When CeRhIn$_{5}$ (space group P4/mmm) is calculated with DFT-PBE (remark: doubtful), the density of states within about 0.2 eV of the Fermi energy is 1.001 states/eV per atom.
Experiment gives unstrained CoPt (P4/mmm) an ordered moment of 1.7 μB (powder, for Co, neutron diffraction). We ran DFT-PBE on CoPt (space group Pm-3m) (on the lattice of CoFe) and found that its density of states within about 0.2 eV of the Fermi energy is 1.760 states/eV per atom, its spin polarization around the Fermi energy is -46.13 % and its maximum site-projected spin moment is 1.224 μ_B.
We ran DFT-PBEsol on ordered Pt$_{2}$Ge$_{1.5}$Si$_{1.5}$ (space group P$\bar{6}$m2) and found that its density of states within about 0.2 eV of the Fermi energy is 0.343 states/eV per atom.
We ran DFT-PBEsol on CoCu (space group P$\bar{6}$m2) (+2% uniaxial strain along [11-20]) and found that its density of states within about 0.2 eV of the Fermi energy is 1.047 states/eV per atom, its average Fermi velocity is 3.058 10⁵ m/s, its spin polarization around the Fermi energy is -65.96 %, its maximum site-projected spin moment is 1.572 μ_B and its strain-induced change in total energy is 2.737 meV atom⁻¹.
When alpha-Sn (space group Fd$\bar{3}$m) is calculated with PW91, the density of states within about 0.2 eV of the Fermi energy is 0.061 states/eV per atom.
We ran rev-vdW-DF2 on ordered Si$_{2.5}$Ge$_{0.5}$C$_{2}$ (space group R3m) and found that its density of states within about 0.2 eV of the Fermi energy is 0.192 states/eV per atom.
We ran DFT-PBEsol on 9R Li (+1% uniaxial strain along [0001]) and found that its density of states within about 0.2 eV of the Fermi energy is 0.495 states/eV per atom and its average Fermi velocity is 7.713 10⁵ m/s.
When tetragonal MoSi$_{2}$ (+1.6% uniaxial strain along [110], other dimensions held) is calculated with DFT-PBE, the density of states within about 0.2 eV of the Fermi energy is 0.085 states/eV per atom, the strain-induced change in total energy is 4.474 meV atom⁻¹ and the uniaxial normal stress (compression negative) is 6.638 GPa.